Calculated properties

Co₂Th (Cmmm, no. 65) by DFT-r2SCAN -> mean atomic volume 18.6 Å³/atom
CoPtGa2Te6 (P-3m1) by r2SCAN+rVV10 -> mean atomic volume 26.4 Å³/atom
Sn₂MgY₃ (P-31m, no. 162) by DFT-r2SCAN -> mean atomic volume 28.3 Å³/atom
Sn₇Ge₃ (P-1, no. 2) by DFT-r2SCAN -> mean atomic volume 31.3 Å³/atom
Al₂CoFe (P4/mmm, no. 123) by DFT-PBEsol -> mean atomic volume 11.4 Å³/atom
SrYPd2Bi3 (Pmm2) by DFT-r2SCAN -> mean atomic volume 27.3 Å³/atom
VHfMg₂N₄ (I-4m2, no. 119) by DFT-r2SCAN -> mean atomic volume 10.3 Å³/atom
Ga₄Ir₃Fe₆Mn₃ (Cm, no. 8) by DFT-r2SCAN -> mean atomic volume 13.0 Å³/atom
Sc₂CaSi₂ (Pnma, no. 62), no spin by DFT-r2SCAN -> mean atomic volume 22.7 Å³/atom
LaCaN (P4/nmm, no. 129) by r2SCAN+rVV10 -> mean atomic volume 24.8 Å³/atom
Zn₃Cu₂S₄ (C2, no. 5) by r2SCAN+rVV10 -> mean atomic volume 17.8 Å³/atom
DyK₃F₆ (P-3m1, no. 164) by DFT-r2SCAN -> mean atomic volume 17.1 Å³/atom
Sc3InSe6 (I41/amd) by r2SCAN+rVV10 -> mean atomic volume 25.9 Å³/atom
W₃S₇ (P6₃cm, no. 185) by r2SCAN+rVV10 -> mean atomic volume 20.6 Å³/atom
NiTiAs₂ (P-3m1, no. 164) by r2SCAN+rVV10 -> mean atomic volume 15.4 Å³/atom
AlFeMn (P6₃/mmc, no. 194) by DFT-r2SCAN -> mean atomic volume 13.3 Å³/atom
PtIn2Se5 (C2/c) by r2SCAN+rVV10 -> mean atomic volume 24.6 Å³/atom
MnCuBO₃ (P1, no. 1) by r2SCAN+U -> mean atomic volume 11.6 Å³/atom
NiSi3 (R-3m) by DFT-r2SCAN -> mean atomic volume 15.7 Å³/atom
Al₅Be₁₁Co₁₀ (P4/mmm, no. 123) by DFT-r2SCAN -> mean atomic volume 9.5 Å³/atom
AgPtAuO2 (P2/m) by DFT-r2SCAN -> mean atomic volume 13.6 Å³/atom
antiperovskite SnBa₃O (Pm-3m, no. 221) by r2SCAN+rVV10 -> mean atomic volume 32.1 Å³/atom [experimental value: volume = 32.34 Å³/atom (diffraction)]
BaSrZrO4 (P21/c) by DFT-r2SCAN -> mean atomic volume 16.0 Å³/atom
AgCaTe₂ (P1, no. 1) by DFT-r2SCAN -> mean atomic volume 29.6 Å³/atom
nickel aluminate (R-3m, no. 166) by r2SCAN+U+rVV10 -> mean atomic volume 10.7 Å³/atom
GaMoSbSe5 (P-3) by r2SCAN+rVV10 -> mean atomic volume 24.4 Å³/atom
MgMnN2 (Pna21), no spin by DFT-r2SCAN -> mean atomic volume 11.1 Å³/atom
TiPb₂O₅ (Ima2, no. 46) by r2SCAN+rVV10 -> mean atomic volume 13.5 Å³/atom
BiAuW₅ (P3m1, no. 156) by DFT-r2SCAN -> mean atomic volume 18.7 Å³/atom
AlMn₆Ti₄Ge (Amm2, no. 38) by DFT-r2SCAN -> mean atomic volume 14.6 Å³/atom
tetragonal zircon bismuth vanadate by DFT-r2SCAN -> mean atomic volume 14.3 Å³/atom [experimental value: volume = 14.63 Å³/atom (diffraction)]
Hf2WO7 (P21) by r2SCAN+rVV10 -> mean atomic volume 11.8 Å³/atom